Simulation summary

Compound & Symmetry & Functional & Remark & Highest zone-center phonon frequency [cm-1] & measured \\
\hline
AgI & R3m, rhombohedral & r2SCAN & without LO-TO splitting & 115 & AgI (P63mc): highest zone-centre phonon 112 cm⁻¹ (nanostructure, Raman scattering) \\
RbBr3 & P4/mmm, tetragonal & r2SCAN+rVV10 & without LO-TO splitting & 175 & - \\
SbAsF6 & Pm, monoclinic & r2SCAN & without LO-TO splitting & 663 & - \\
SnGeSe2 & Pmc21 & r2SCAN+rVV10 & without LO-TO splitting & 222 & - \\
Ra2ZnF6 & Fm-3m & r2SCAN & without LO-TO splitting & 452 & - \\
KSnSb & P63mc, hexagonal & r2SCAN+rVV10 & without LO-TO splitting & 182 & - \\